DFT results

crystal	space group	system	functional	remark	result	experiment
PtZn2Ge	P63/mmc	-3% biaxial strain in the (0001) plane	r2SCAN	-	volume per atom 15 Å3/atom	-
TiHf2S5Se	Cm, monoclinic	-	TM	-	theoretical direct band gap 0.644 eV	-
Ru2Co2Ni5	C2/m, monoclinic	-	PBEsol	-	Ru-site bond length averaged over the 12 nearest neighbours 2.502 Å	-
KH2PO3Se	Cm	+3.6% shear strain between [100] and [010]	mBJ	-	theoretical energy gap 5.9 eV	-
MnCo2Pd	P3m1	-	PET-OMat-S (machine-learned potential)	-	stiffness matrix element C44 39.83 GPa; ν_H 0.297; isotropic aggregate V_P 4.264 km s⁻¹; polycrystalline shear wave velocity 2.291 km s⁻¹; Θ_D (elastic) 326.5 K	-
CuGaSi2O6	R3, rhombohedral	-1% biaxial strain parallel to (0001)	LDA	-	volume per atom 9 Å3/atom	-
NaNbS2	P-6m2, hexagonal	-3% biaxial strain parallel to (0001)	PBEsol	-	volume per atom 17 Å3/atom	unstrained NaNbS2 (P63/mmc): volume = 17.81 Å³/atom (diffraction)
MgCd2Sn2Te5	R-3m	-	PBEsol	without LO-TO splitting	highest phonon wavenumber at q = 0 (without LO–TO splitting) 213 cm-1	-
ZnAg2SnS4	I222, orthorhombic	-	PBEsol0	-	theoretical direct band gap 3.067 eV	-
RaCrS2	P4/nmm	-	r2SCAN	-	ΔE_f -1.6 eV atom⁻¹	-
TiCo	Pm-3m, cubic	uniaxially strained by -3.6% along [111], zero transverse strain	LDA (VWN)	doubtful	largest local spin magnetic moment μ_spin 0.000 μB	-
SrB6	Pm-3m	-	LDA	-	isotropic aggregate V_P 9.422 km s⁻¹; polycrystalline shear wave velocity 5.736 km s⁻¹; Θ_D (elastic) 872.2 K	Debye temperature = 889 K
Bi2InO4F	C2/m, monoclinic	-0.8% biaxial strain parallel to (001)	r2SCAN	-	cell length a 10.55 Å; cell parameter along the b axis 3.399 Å; lattice parameter c 6.818 Å; density ρ 9.172 g/cm3; average nearest-neighbour interatomic distance 2.267 Å; shortest O–neighbor distance in the first coordination shell 2.204 Å	-
W4Ru5Ag	C2/m, monoclinic	-	PET-MAD-S 1.6 (machine-learned potential)	-	volume per atom 15 Å3/atom	-
CuZnAlO3	P3m1, trigonal	-	HSE06+D3(BJ)	-	theoretical energy gap 1.6 eV	-
Sc3FeSn	Pm-3m, cubic	-	r2SCAN	-	theoretical energy gap 0.0 eV	-
VSn2S5Se	P3m1	-	rev-vdW-DF2	-	average DOS within approximately ±0.2 eV of the Fermi level 0.248 states/eV per atom; spin polarization around the Fermi energy 90.05 %; largest local spin magnetic moment μ_spin 1.173 μB	-
Rb2MoOCl5	I4mm, tetragonal	-	PBEsol	-	volume per atom 27 Å3/atom	-
C7H4Cl2O	P21	-3% biaxial strain in the (001) plane	HISS	-	theoretical direct band gap 4.156 eV	-
Co2RuSi2	R3m, rhombohedral	constrained to the Co2NiSi2 lattice	LDA	-	average DOS within approximately ±0.2 eV of the Fermi level 0.927 states/eV per atom; spin polarization around the Fermi energy -9.68 %; largest local spin magnetic moment μ_spin 0.306 μB	-
CsKCuBrCl6	P4_2/mmc, tetragonal	-	MACE-MPA-0 (machine-learned potential)	-	volume per atom 32 Å3/atom	-
Sr2Ti2P2OF2	I4/mmm, tetragonal	-	AM05	doubtful: it includes the strain energy of another functional's geometry	ΔE_f -2.4 eV atom⁻¹	-
ordered NbSn1.5Ge0.5	Fdd2, orthorhombic	ε_[001] = +2.4%, uniaxial	r2SCAN	-	cell length a 5.632 Å; cell parameter along the b axis 18.23 Å; lattice parameter c 10.08 Å; density ρ 7.890 g/cm3; average nearest-neighbour interatomic distance 2.804 Å; shortest Ge–neighbor distance in the first coordination shell 2.725 Å	-
MnPdN2	I-42d, tetragonal	-	r2SCAN	-	average DOS within approximately ±0.2 eV of the Fermi level 0.775 states/eV per atom	-